Computed values

Measurements on CaC2 (P-1) find a volume of 16.32 Å³/atom (diffraction). At the r²SCAN level, CaC2 (space group I4/mmm) shows an average volume per atom of 15.9 Å^3/atom.

According to r²SCAN+U, monoclinic LaFeGe₂O₇ (space group #14) has an average volume per atom of 13.0 Å^3/atom.

According to r²SCAN, trigonal Na₃LaO₃ (space group #162) has an average volume per atom of 15.7 Å^3/atom.

According to r²SCAN, K3OBr (space group Pm-3m) has an average volume per atom of 28.0 Å^3/atom.